[RPA@r2SCAN] rocksalt HgO (Fm-3m), I4/mmm symmetry prior to optimization (remark: doubtful: it includes the strain energy of another functional's geometry): formation energy = -0.27 eV per atom [expt.: HgO (yellow, Pnma): formation enthalpy -0.4688 eV/atom (298 K)]
[r2SCAN] hexagonal TlCuSe (P6₃/mmc): formation energy = -0.32 eV per atom [expt.: TlCuSe (P4/nmm): formation enthalpy -81.37 kJ/mol (298 K, EMF of cells with a Cu+ solid electrolyte)]
[PBEsol+D3(BJ)] cubic CaLaSn₄ (F-43m) (remark: doubtful: it includes the strain energy of another functional's geometry): formation energy = -0.53 eV per atom
[LDA] trigonal MgSe₂ (P-3m1): formation energy = -0.46 eV per atom